crystal & symmetry & system & method & mean atomic volume [Å³ per atom] & experiment \\
\hline
InZnVF6 & P312 & spins alternating (10-10) planes & PBEsol & 15.9 & - \\
Be2C3 & Pnnm & - & r2SCAN & 8.2 & - \\
TiZnF$_6$ & Fm$\bar{3}$m & under an applied pressure of 4 GPa & r2SCAN & 14.1 & - \\
FePd2Au & P4/mmm & spins parallel & BEEF-vdW & 15.7 & - \\
Y2O2Te & I4/mmm & - & vdW-DF-cx & 18.7 & - \\
C$_4$Br$_4$S$_3$ & P$\bar{1}$ & (010) in-plane biaxial strain of -0.75% & r2SCAN+D3(BJ) & 22.7 & - \\
AlCo$_2$Si & Fm$\bar{3}$m & non-spin-polarized & LDA & 10.5 & - \\
Al$_2$Rh$_3$Mo & P4/mmm & - & HSE06 & 13.4 & - \\
PdSBr & C2/m & (001) in-plane biaxial strain of -1.5% & r2SCAN+rVV10 & 22.5 & - \\
Ba$_3$GeO & Pm$\bar{3}$m & - & MACE-MPA-0 (machine-learned potential) & 31.4 & - \\
TlZr$_5$ & Cmmm & (010) in-plane biaxial strain of +0.8% & r2SCAN & 23.0 & - \\
Ni$_2$CuAu$_9$ & Cmmm & - & PBEsol & 15.4 & - \\
HgEu & Pm$\bar{3}$m & relaxed from Pnma & r2SCAN & 28.6 & volume 29.21 Å³/atom (diffraction) \\
GaZnAg$_6$ & P$\bar{6}$m2 & - & SOGGA11 & 17.9 & - \\
Rb$_2$Te$_5$ & C2/m & - & PET-MAD-S 1.6 (machine-learned potential) & 40.0 & - \\
K2NiF4-type Ca$_2$GeO$_4$ & I4/mmm & - & HSE06 & 11.7 & Ca2GeO4 (Pnma): volume 14.46 Å³/atom (295 K, diffraction) \\
C18H18Br2N2O2 & P-1 & - & PET-MAD-S 1.6+D3(BJ) (machine-learned potential) & 10.1 & volume 10.70 Å³/atom (296 K, diffraction) \\
BeCdSiO4 & I-4 & - & PBEsol & 11.3 & - \\
BaSr3Ti4O12 & Amm2 & - & SG4 & 12.1 & - \\
WO$_3$ & Pbcn & under an applied pressure of 4 GPa & PBEsol & 12.6 & WO3 (P21/c) at ambient pressure: volume 13.22 Å³/atom (diffraction) \\
Al$_5$AgTi$_4$ & P4/mmm & - & EAM (force field) & 17.4 & - \\
Fe5WSi4 & P4/mmm & - & r2SCAN & 10.7 & - \\
TaMo3S5Te3 & Pm & - & rev-vdW-DF2 & 21.0 & - \\
Cd2Hg2S3Te & Pmmm & - & TM & 22.2 & - \\